Simulation summary

Mn2Co3In (space group P-3m1); r²SCAN (remark: doubtful: it includes the strain energy of another functional's geometry); enthalpy of formation 0.00 eV/atom
Hf2IrPtCu2Al2 (space group P4mm); r²SCAN; average DOS within approximately ±0.4 eV of the Fermi level 0.321 states/eV per atom; energy relative to the ordered P-4m2 structure 94.25 meV/atom
SnSeTe (space group P3m1); rev-vdW-DF2; theoretical density 6.450 g/cc; mean distance to the closest neighbouring atom 2.928 Å; unit-cell parameter a 4.192 Å; unit cell dimension c 5.502 Å; Sn-site bond length averaged over the 6 nearest neighbours 2.947 Å
Ba2Y2O4IBr (space group P4mm); GGA-PBEsol; enthalpy of formation -2.86 eV/atom
Co7Al (space group Fm-3m); SevenNet-0 (machine-learned potential); B0 111 GPa
Ni3Ir2PtCu9 (space group Cm); PET-OMat-S (machine-learned potential); Voigt–Reuss–Hill shear modulus 74.51 GPa; polycrystalline Young's modulus (Hill) 196.2 GPa; Poisson's ratio νH in the Hill approximation 0.317; longitudinal sound speed in the polycrystalline material 4.854 km s⁻¹; S-wave velocity of the polycrystalline material 2.515 km s⁻¹; Debye temperature from elastic wave velocities 361.4 K
tin monosulfide (space group P4/nmm), started as P4/nmm; rev-vdW-DF2; unit-cell parameter a 4.910 Å; unit cell dimension c 4.209 Å; theoretical density 4.934 g/cc; mean distance to the closest neighbouring atom 2.749 Å; shortest Sn nearest-neighbor distance 2.749 Å; vs measured: SnS (orthorhombic, Pnma): density = 5.22 g/cm³ (298 K)
C6H8N2O4S (space group P21/m); HSE12; calculated minimum direct band gap 5.129 eV
HfNi6Zn (space group P-6m2); HSE; calculated Eg 0.00 eV
NbWCu2Al4 (space group C2); PET-OMAD-S (machine-learned potential); volume 14.4 Å³ per atom
LiZrPdAl (space group F-43m); r²SCAN; unit-cell parameter a 6.339 Å; theoretical density 6.038 g/cc; mean distance to the closest neighbouring atom 2.745 Å
IrCo5Ni (space group Cmmm), +3% biaxial strain in the (100) plane; r²SCAN; net spin moment 1.54 μB per atom
Hf2TaCo9 (space group R-3m), +2.25% biaxial strain in the (0001) plane; PET-OMAD-S (machine-learned potential); energy relative to the unstrained structure 16.88 meV/atom; average in-plane stress (σxx + σyy)/2 (tensile > 0) 9.410 GPa
CaScS2 (space group R-3m); r²SCAN; average DOS within approximately ±0.2 eV of the Fermi level 0.418 states/eV per atom; mean magnitude of the group velocity on the Fermi surface 5.190 10⁵ m/s; Voigt–Reuss–Hill shear modulus 57.09 GPa; polycrystalline Young's modulus (Hill) 138.9 GPa; second-order elastic constant C11 152.5 GPa; second-order elastic constant C12 38.31 GPa
tetragonal bismuth oxybromide, -1.5% biaxial strain in the (001) plane; r2SCAN+D3(BJ); strong-absorption onset (α = 10 μm⁻¹) 3.886 eV; reflectance (589 nm) 20.21 %; index of refraction n for 589 nm light 2.634; k (589 nm) 0.000; index of refraction n for 193 nm light 2.108; k (193 nm) 2.221; vs measured: BiOBr (layered BiOBr, P4/nmm): refractive index = 2.2 (nanostructure, at 1550 nm, in the basal plane, spectral ellipsometry)
Ti2MoRuN4 (space group P-6m2); LAK; average DOS within approximately ±0.2 eV of the Fermi level 0.535 states/eV per atom
TaMoN2 (space group P-6m2); PBEsol+DMFT; long-time d-shell moment in the paramagnet (maximum over sites) 0.109 Bohr magnetons; maximum instantaneous local moment of a d shell 1.682 Bohr magnetons; quasiparticle mass enhancement 1/Z 1.089
ScIn3AlN5 (space group Imm2), +3% biaxial strain in the (001) plane; DSH; calculated Eg 1.79 eV
Lu2C2N4O (space group C2/c); HSE; distance from nitrogen to the closest atom in its first coordination shell 1.219 Å; distance from N to its farthest first-shell neighbor 1.228 Å
CuAu-ordered copper indium sulfide (space group P-4m2), +0.8% biaxial strain in the (001) plane; GGA-PBEsol; reflectance (589 nm) 25.90 %; index of refraction n for 589 nm light 2.807; k (589 nm) 0.811; index of refraction n for 193 nm light 1.810; k (193 nm) 1.759; vs measured: unstrained CuInS2 (chalcopyrite, I-42d): refractive index = 2.6
C4O2S4 (space group P21/c), at 1.5 GPa; rVV10; calculated minimum direct band gap 2.372 eV
NbFe3 (space group Pm-3m), on the lattice of VFe3; MS-B86bl; calculated Eg 0.00 eV
Bi2CF2 (space group P-3m1); rVV10; enthalpy of formation -0.69 eV/atom
MgZnSe2 (space group R3m); HSE; calculated Eg 2.75 eV